Calculations on NiAs-type PtSb (-2% (0001) biaxial strain) with r²SCAN yield a density of states within about 0.2 eV of the Fermi energy of 0.433 states/eV per atom, a mean Fermi velocity ⟨v$_{F}$⟩ of 7.275 10⁵ m/s and a mean in-plane normal stress in the tension-positive convention of -3.660 GPa.
With LDA, we obtain for CrLaGe$_{3}$ [P6$_{3}$/mmc] (alternating spin-up and spin-down (10-10) planes) a total magnetic moment per atom of 0.0 μB per atom. Experiment gives CrLaGe3 (hexagonal, P63/mmc) a saturation moment per atom of 0.25 μB.
With HSE06, we obtain for TiHfO4 [Cmmm] (+1.6% biaxial strain in the (001) plane) a calculated VBM–CBM gap of 3.7 eV. Experiment gives TiHfO4 (orthorhombic, Pbcn) an optical gap of 3.42 eV (film, as deposited, indirect allowed transition, XPS Hf:Ti 0.48:0.52, optical absorption).
Calculations on FeNiB [Ima2] with WC yield a calculated VBM–CBM gap of 0.0 eV.